{"formula": "NaTl2CrCl6", "sg": "P-3m1, no. 164", "case": "(10-10) face, 17.9 Å thick layer", "xc": "r²SCAN", "maximum local spin moment [μB]": 2.818}
{"formula": "Rb3SbF6", "sg": "R3", "case": "O substituting for F (site 1 of 2), 1 in 24", "xc": "HISS", "remark": "doubtful: differences from other cells or methods may come from unequal k-meshes, smearings or other settings", "maximum local spin moment [μB]": 0.175}
{"formula": "MgVO3", "sg": "Cmcm, no. 63", "case": "(110) face, 9.3 Å thick layer", "xc": "r²SCAN", "maximum local spin moment [μB]": 0.787}
{"formula": "NbIrCo4", "sg": "F-43m, no. 216", "xc": "HSE", "maximum local spin moment [μB]": 2.159}
{"formula": "Li3SbNi2O6", "sg": "C2/m", "case": "(010) surface, 4.5 Å film", "xc": "HSE", "maximum local spin moment [μB]": 1.664}
{"formula": "BaMg2MnSe4", "sg": "P21/m", "xc": "N12", "maximum local spin moment [μB]": 3.941}
{"formula": "Mn3ReO6", "sg": "P21/c, no. 14", "case": "(010) face, 10.5 Å thick layer", "xc": "TASK", "remark": "not the ground state; doubtful: the cells may be in different spin or electronic states, so their differences needn't come from the stated change", "maximum local spin moment [μB]": 4.550}
{"formula": "KCr3O8", "sg": "P-1, no. 2", "xc": "optB88-vdW", "maximum local spin moment [μB]": 2.492}
{"formula": "SrMoNiP2", "sg": "I-4m2, no. 119", "case": "(100) face, 3.9 Å thick layer", "xc": "HISS", "remark": "doubtful: differences from other cells or methods may come from unequal k-meshes, smearings or other settings", "maximum local spin moment [μB]": 1.611}
{"formula": "Ba3NiSb2O9", "sg": "P-3m1, no. 164", "xc": "WC", "maximum local spin moment [μB]": 1.589}
{"formula": "Sc3InAl2N6", "sg": "Pmmm", "case": "Hg substituting for Al, 1 in 8", "xc": "mBEEF", "maximum local spin moment [μB]": 0.150}
{"formula": "Co2P2O7", "sg": "C2/m, no. 12", "case": "(110) face, 10.0 Å thick layer", "xc": "HSE12", "maximum local spin moment [μB]": 2.753}
{"formula": "MgHg2MnTe4", "sg": "P-4m2", "xc": "BEEF-vdW", "maximum local spin moment [μB]": 4.292}
{"formula": "B20 RuGe", "case": "Mn incorporated on the Ru sublattice, substituted fraction x = 1/16", "xc": "r²SCAN", "maximum local spin moment [μB]": 3.787}
{"formula": "ThNAt", "sg": "P4/nmm, no. 129", "case": "neutral H interstitial defect, 24 atoms per supercell", "xc": "rVV10", "remark": "doubtful: two programs disagree under rVV10", "maximum local spin moment [μB]": 0.488}
{"formula": "Ba2MnAs2O8", "sg": "P-1, no. 2", "xc": "r2SCAN+rVV10", "remark": "doubtful: it relaxed to a cell whose proportions differ from the given one's by over 8%", "maximum local spin moment [μB]": 4.286}
{"formula": "tetragonal SrMoO4", "case": "H incorporated on the O sublattice, 6.25% H doping", "xc": "GGA-PBEsol", "remark": "doubtful: differences from other cells or methods may come from unequal k-meshes, smearings or other settings", "maximum local spin moment [μB]": 0.416}
{"formula": "PrZnSbO", "sg": "P4/nmm, no. 129", "case": "(101) face, 3.7 Å thick layer", "xc": "HSE", "maximum local spin moment [μB]": 1.910}
{"formula": "Rb3Mn2Br7", "sg": "I4/mmm, no. 139", "xc": "HLE16", "remark": "not the ground state", "maximum local spin moment [μB]": 4.651}
{"formula": "BaMnPtO6", "sg": "P312", "xc": "BLYP", "maximum local spin moment [μB]": 1.942}
{"formula": "Tm2Si2O7", "sg": "C2/m, no. 12", "xc": "GGA-PBEsol", "remark": "not the ground state", "maximum local spin moment [μB]": 1.856}
{"formula": "Ag2FeSnSeS3", "sg": "Pmn21", "xc": "r²SCAN", "remark": "not the ground state", "maximum local spin moment [μB]": 3.329}
{"formula": "wolframite NiWO4", "xc": "AM05", "remark": "not the ground state", "maximum local spin moment [μB]": 1.490, "measured": "ordered moment = 2.25 μB (for Ni, by neutron diffraction, on a single crystal)"}
{"formula": "WMn2Si", "sg": "P4/mmm, no. 123", "case": "neutral W-site vacancy, 32 atoms per supercell", "xc": "rev-vdW-DF2", "maximum local spin moment [μB]": 0.769}